Calculated properties

Crystal	Symmetry	System	Method	Remark	Atomic volume [Å³ per atom]	experiment
CuGaSSe	Cc	+0.75% (001) biaxial strain	PET-OMat-S (machine-learned potential)	-	20.9	-
VTiTaC3	I4mm	-	PET-OMat-S (machine-learned potential)	-	10.2	-
Pb3CdSe4	C2/m	-1.5% (100) biaxial strain	PBEsol	-	26.5	-
MoSiC2	P-4m2	-	PET-OMAD-S (machine-learned potential)	-	11.5	-
MnCo2	P-3m1	uniaxially strained by +1% along [1-100]	LDA	-	9.8	-
Fe2O3 (iron(III) oxide)	R-3c	uniaxially strained by -2% along [0001]	rigid-ion Morse (force field)	-	9.4	unstrained Fe2O3 (R-3c): volume = 10.04 Å³/atom (diffraction)
rock salt gallium(III) arsenide	Fm-3m	-	PBE	-	20.2	GaAs (F-43m): volume = 22.59 Å³/atom (diffraction)
Hf4Mn7Si6	Im-3m	-	PBE	-	14.3	-
SrLa	P-6m2	-	PET-MAD-S 1.6 (machine-learned potential)	-	42.6	-
CsTiV2O7	P2/c	-	PBE+U	-	14.3	-
ordered Hf0.5Zr0.5C	P4/mmm	-	PBE	-	12.8	-
Sc2InGaO6	Cm	-	LDA	-	11.5	-
LaPd5	P6/mmm	-	vdW-DF-cx	-	18.0	volume = 17.97 Å³/atom (diffraction)
CoCu	P-6m2	uniaxially strained by +0.8% along [11-20]	MEAM (force field)	-	11.6	-
Heusler AuAgZn2	-	-	PET-OMAD-S (machine-learned potential)	-	15.2	volume = 15.60 Å³/atom (diffraction)
W3MoS6Se2	Imm2	+1% biaxial strain in the (010) plane	GFN1-xTB (tight binding)	-	17.9	-
ordered W0.8Mo0.2N	P-6m2	-2% (0001) biaxial strain	PBE	-	10.0	-
CuO (copper(II) oxide)	P4/nmm	-	LDA	-	10.5	CuO (C2/c): volume = 10.13 Å³/atom (diffraction)
MoSSe	P3m1	-	LDA	-	17.9	-
α-MgCl2	R-3m	-	LDA	-	20.9	volume = 21.88 Å³/atom (diffraction)
W3MoSe4Te4	Pm	+1.2% uniaxial strain along [100]	rev-vdW-DF2	-	23.4	-
Ba2SrTi3O9	Cm	+0.5% (001) biaxial strain	PBE+U	doubtful	13.0	-
ZrTaCSi	R3m	-	PBEsol	-	14.7	-
NbZr2O6	P-3m1	+0.5% (11-20) biaxial strain	PET-OMat-S (machine-learned potential)	-	11.1	-
IrPdGeSi	Pm	-2.4% (100) biaxial strain	MACE-MPA-0 (machine-learned potential)	-	15.0	-
V2Mo3Ge2Si	Ibam	-	PBE	-	14.5	-
Sc3AlN4	P-43m	-1.5% uniaxial strain along [110]	PBEsol	-	13.2	-
BaMgBiCl	P4/nmm	-	PBEsol	-	35.4	-
ScVC2	R-3m	+2.4% biaxial strain in the (10-10) plane	PBE	-	10.8	-
MgZn4S4Se	R3m	+1.5% uniaxial strain along [0001]	MACE-MPA-0 (machine-learned potential)	-	21.7	-
La3AgSiS7	P63	-	MACE-MPA-0 (machine-learned potential)	-	23.2	volume = 22.67 Å³/atom (293 K, diffraction)
MoCoNi	I4mm	-	PBE	-	12.4	-